Co2LiGe (Fm-3m): theory against experiment

Lattice constant a
- calculated, r2SCAN: 5.54 Å
- calculated, PBEsol: 5.527 Å
- experiment: 5.673 Å (diffraction)

Volume
- calculated, PET-OMat-S (machine-learned potential): 11.02 Å³/atom
- calculated, r2SCAN-L: 10.78 Å³/atom
- calculated, r2SCAN: 10.77 Å³/atom
- calculated, HSE06: 10.48 Å³/atom
- calculated, PBE: 10.98 Å³/atom
- calculated, AM05: 10.51 Å³/atom
- calculated, SCAN: 10.48 Å³/atom
- calculated, r2SCAN+rVV10: 10.53 Å³/atom
- calculated, optPBE-vdW: 11.07 Å³/atom
- calculated, WC: 10.73 Å³/atom
- calculated, LDA: 10.16 Å³/atom
- calculated, PBEsol: 10.54 Å³/atom
- calculated, PET-OMAD-S (machine-learned potential): 10.51 Å³/atom
- experiment: 11.41 Å³/atom (diffraction)